First-principles data

Pd₆Se (R3̄m), -2% uniaxial strain parallel to [11̄00]; r2SCAN (remark: doubtful: the average over energy may be far from the value at the Fermi level itself, and can even change the other way); D(E) averaged from about 0.2 eV below to about 0.2 eV above EF: 0.808 states/eV per atom
Ga7N3P3As (Imm2); PET-OMAD-S (machine-learned potential); min. optical phonon freq. at Γ (imag. as negative): 54.57 cm^-1
Al₄CuCo₅ (P4/mmm), pressure: 5 GPa; rVV10; D(E) averaged from about 0.2 eV below to about 0.2 eV above EF: 0.674 states/eV per atom; spin polarisation near the Fermi level: -31.92 %; maximum site-projected spin moment: 0.358 μB
WZrGe (P4/nmm); PBEsol; cell volume per atom: 17.4 Å3/atom
ordered Cs₀.₅K₀.₅AlPb (P4mm), lattice fixed to that of CsKIn₂Pb₂; r2SCAN; average nearest-neighbor distance: 3.234 Å; Al-site bond length averaged over the 4 nearest neighbours: 2.978 Å
Pb2Ge3Se5 (R-3m); r2SCAN; cell volume per atom: 25.0 Å3/atom
EuFCl (P4/nmm); MACE-MPA-0 (machine-learned potential); cell volume per atom: 19.1 Å3/atom
VZnHgGa (Amm2); PBEsol; calculated band gap: 0.00 eV
Al₃Cu₃Co₂ (Pmmm); PET-OMat-S (machine-learned potential); min. optical phonon freq. at Γ (imag. as negative): 103.4 cm^-1
Mn₂LaBaS₅ (P4/mmm), ε_biax = +1.5% in the (001) plane; PBEsol; total magnetic moment per atom: 0.96 Bohr magnetons per atom
AlTlSrSe₄ (P4/nbm); HSE06; calculated minimum direct band gap: 1.559 eV
PrRbSe₂ (R3̄m), ε_biax = +1.6% in the (101̄0) plane; PBEsol; spin polarisation near the Fermi level: 100 %; maximum site-projected spin moment: 1.948 μB; half-trace of the in-plane stress tensor (compression negative): 0.959 GPa
AuCoTaMg (P4mm); PBEsol; cell volume per atom: 15.5 Å3/atom
CuMn₄Hf₅ (P4/mmm), uniaxially strained by +2.4% along [110], zero transverse strain; HSE06; D(E) averaged from about 0.2 eV below to about 0.2 eV above EF: 0.565 states/eV per atom; spin polarisation near the Fermi level: -39.00 %; maximum site-projected spin moment: 3.489 μB
Cu₄Sc₃ (I4/mmm); PBEsol; cell volume per atom: 15.9 Å3/atom
Ti₃Sb (Pm3̄n), -2.4% (001) biaxial strain, out-of-plane dimension fixed; PBEsol; D(E) averaged from about 0.2 eV below to about 0.2 eV above EF: 1.575 states/eV per atom; half-trace of the in-plane stress tensor (compression negative): -8.522 GPa
MnAu₄Se₄ (I4̄2m); MACE-MPA-0 (machine-learned potential) (remark: without LO-TO splitting); highest phonon wavenumber at q = 0 (without LO–TO splitting): 178 cm^-1
ordered Ga₀.₂₅Sc₀.₂₅Al₀.₅N (I4̄m2); MACE-MPA-0 (machine-learned potential) (remark: without LO-TO splitting); highest phonon wavenumber at q = 0 (without LO–TO splitting): 591 cm^-1
HgZn₅Se₃Te₃ (P3m1); r2SCAN; median of the energy distribution of optical transitions: 4.849 eV
ZnHg2S2Se (Cmc21), on the lattice of CdHg2S2Se; HSE06; calculated band gap: 0.83 eV
silicon (C2/m); HSE06; cell parameter a: 13.84 Å; b-axis lattice constant: 3.843 Å; lattice constant c: 6.330 Å; D_calc: 2.232 g/cm³; average nearest-neighbor distance: 2.337 Å; conventional unit-cell parameter β: 96.86 degrees; vs experiment: Si (diamond cubic, Fd-3m): density 2329 kg/m³ (298 K)
Au₇Si₂ (P3̄m1); PBEsol; cell volume per atom: 16.7 Å3/atom
AuCuK₂Cl₆ (I4/mmm), ε_biax = +1.5% in the (001) plane; r2SCAN; ΔE vs. the undeformed cell: 1.469 meV per atom; half-trace of the in-plane stress tensor (compression negative): 0.733 GPa
AlZnIr₂ (Fm3̄m); HSE06 (remark: doubtful); D(E) averaged from about 0.4 eV below to about 0.4 eV above EF: 0.159 states/eV per atom
La4WAs2Te (P2/m); PET-MAD-S 1.6 (machine-learned potential); compression modulus: 53 GPa
HfBa₂O₄ (I4/mmm); HSE06; cell volume per atom: 16.5 Å3/atom
Pd₂Ti₅ (I4/mmm); r2SCAN; formation energy: -0.28 eV/atom
L12 Ni₃Sn; RPA@PBEsol (remark: doubtful: it includes the strain energy of another functional's geometry); formation energy: -0.22 eV/atom; vs experiment: Ni3Sn (P63/mmc): formation enthalpy -93.8 kJ/mol
InB₇P₆As₂ (P3m1); HSE06 (remark: doubtful: it includes the strain energy of another functional's geometry); formation energy: -0.31 eV/atom
NiSr₂SeO₆ (I4/m); PBEsol (remark: not the ground state); cell volume per atom: 11.4 Å3/atom
TlLi₃ (Fm3̄m); r2SCAN; compression modulus: 25 GPa
KAg2PCl6 (R3), +2% biaxial strain in the (0001) plane; HSE06; cell parameter a: 7.478 Å; lattice constant c: 19.94 Å; D_calc: 2.572 g/cm³; average nearest-neighbor distance: 2.416 Å; smallest first-neighbour distance of silver: 2.507 Å; longest Ag–neighbour distance in the first coordination sphere: 3.359 Å